Calculations on orthorhombic Hf3ZrO8 in Amm2, no. 38 (-1% axial strain in the [001] direction) with PBEsol yield a computed band gap of 4.31 eV.
Calculations on a freestanding sheet of Sb4SeTe5 (+0.5% in-plane biaxial strain) with PBEsol yield a computed band gap of 0.47 eV.
Calculations on cubic Rb2AgInF6 in Fm-3m, no. 225 (using the Cs2AgInF6 cell parameters) with PBEsol yield a computed band gap of 1.63 eV.
Calculations on Ba2TiSnO6 in P4/mmm (+2% biaxial strain in the (001) plane) with BLYP yield a computed band gap of 0.69 eV.
With r2SCAN, we obtain for orthorhombic AgCuAl2 in Pmm2, no. 25 (+4.5% axial strain in the [001] direction) a computed band gap of 0.00 eV.
With PBE0@PBE, we obtain for monoclinic Sn3GeSi2N8 in Pm, no. 6 ((010)-plane biaxial strain: +1.5%) a computed band gap of 2.95 eV.
Calculations on trigonal ZnHgSeTe in P3m1, no. 156 with HSE06 yield a computed band gap of 0.66 eV.
Calculations on rhombohedral Zn2AsBr in R3m, no. 160 (+1.5% axial strain in the [11-20] direction) with HSE06 (remark: doubtful: the step to a band edge, which was taken from another method's bands, may not hold here) yield a computed band gap of 0.00 eV.
With rev-vdW-DF2, we obtain for trigonal CrSSe in P3m1, no. 156 a computed band gap of 0.00 eV.
Calculations on tetragonal In2AlSb3 in I-4m2, no. 119 with HSE06@PBE yield a computed band gap of 0.83 eV.
With LDA, we obtain for hexagonal Zr4CdAlC2 in P-6m2, no. 187 ((0001)-plane biaxial strain: -0.75%) a computed band gap of 0.00 eV.
With SCAN, we obtain for PbHgS2 in R3m (at 6 GPa) a computed band gap of 0.27 eV.
With GW (G0W0 from PBE), we obtain for h-BN ((0001)-plane biaxial strain: -0.5%) a computed band gap of 4.95 eV. In the lab, unstrained BN (hexagonal, P63/mmc) shows a band gap of 5.9 eV.
Calculations on trigonal LaScO3 in P3m1, no. 156 with GW (G0W0 from PBE) yield a computed band gap of 5.41 eV. As measured, LaScO3 (Pnma) has a band gap of 6.0 eV (onset of optical conductivity).
With HSE06, we obtain for wurtzite AlAs in P63mc, no. 186 a computed band gap of 2.39 eV. Measurements on AlAs (F-43m) find a band gap of 2.2 eV (0 K).
Calculations on tetragonal CaMoS2Cl in I-4m2, no. 119 (+3% axial strain in the [100] direction) with LDA yield a computed band gap of 0.00 eV.
With WC, we obtain for orthorhombic Cu2GeSe3 ((001)-plane biaxial strain: -0.5%) a computed band gap of 0.00 eV. In experiments on unstrained Cu2GeSe3 (Imm2), the band gap is 0.78 eV (direct).
Calculations on monoclinic InAlN2O8 in C2, no. 5 with GW (G0W0 from PBE) yield a computed band gap of 5.50 eV.
Calculations on tetragonal Sr2ZrSnO6 in P4/m, no. 83 ((110)-plane biaxial strain: +1%) with PBE yield a computed band gap of 3.28 eV.
Calculations on hexagonal La2O3 in P-3m1, no. 164 (-1% axial strain in the [0001] direction) with HSE06@PBE yield a computed band gap of 5.75 eV. When unstrained La2O3 (P-3m1) is measured, the band gap is 6.0 eV (approximate).
With HSE06, we obtain for sphalerite (ZnS) a computed band gap of 3.47 eV. Measurements on it find a band gap of 3.6 eV (β, 0 K).
With PBEsol, we obtain for orthorhombic BaSrHfTiO6 in Pmmm, no. 47 (-2% axial strain in the [001] direction) a computed band gap of 2.36 eV.
Calculations on trigonal GaAlN2 in P3m1, no. 156 with PBE0@PBE yield a computed band gap of 4.73 eV.
Calculations on monoclinic Mg5Cd2O7 in C2/m, no. 12 with HSE03 yield a computed band gap of 2.94 eV.